TlGeBr3 (Pm-3m) / HSEsol / calculated least direct gap 0.55 eV / calculated band gap with spin-orbit coupling 0.38 eV / density 5.45 g/cm³ / energy above competing phases 45 meV/atom
Cu3BeI5 (P1) / HSE / calculated least direct gap 3.59 eV
Ba2SeI2 (Pnma) / HSE / calculated least direct gap 2.94 eV
Tl2CdGeSe4 (I-42m) / HSE / calculated least direct gap 1.24 eV [experimental value: band gap = 1.71 eV (tetragonal)]
CrVF6 (R-3) / HSE / calculated least direct gap 3.72 eV
Sm2SCl4 (C2/c) / HSE (remark: 4f levels left out) / calculated least direct gap 4.64 eV
LiAgBaF6 (I-4) / HSE / calculated least direct gap 2.34 eV
Ra2LaBiO6 (C2/m) / HSE / calculated least direct gap 3.70 eV
CdZn3S4 (P-43m) / HSE / calculated least direct gap 2.99 eV [experimental value: Cd0.25Zn0.75S (alloy, P63mc): band gap = 3.2 eV (film, optical absorption)]
Na2Fe(SO4)2·2H2O (P-1) / r²SCAN / calculated least direct gap 1.33 eV
LaLu3TeSe5 (P1) / HSE / calculated least direct gap 2.18 eV
Sr3IrI3 (I4132) / HSE / calculated least direct gap 2.08 eV
CsK2LaCl6 (Fm-3m) / HSE / calculated least direct gap 5.51 eV
FeTiSiO5 (Cc) / r²SCAN / calculated least direct gap 1.32 eV
Bi3O2S2Cl (I4mm) / HSE / calculated least direct gap 1.25 eV
LiCuFe2F8 (P-1) / r2SCAN+U / calculated least direct gap 0.54 eV
La2MgO4 (Cmce) / HSE / calculated least direct gap 4.67 eV
Ba(CN)2 (Pnma) / HSE / calculated least direct gap 6.46 eV
LuBiO3 (Pnma) / HSE / calculated least direct gap 3.62 eV
alpha-BaZn2As2 (Pnma) / HSE / calculated least direct gap 0.78 eV
RuIrBr6 (P-31m) / r2SCAN+rVV10 / calculated least direct gap 0.71 eV
NaLaS4 (P4/nbm) / r2SCANh / calculated least direct gap 2.66 eV / density 3.55 g/cm³
CsHgI2Br (P4/mbm), spin polarization neglected / r2SCAN+rVV10 / calculated least direct gap 1.23 eV
PbGeF6 (R-3m) / GGA-PBE / calculated least direct gap 5.47 eV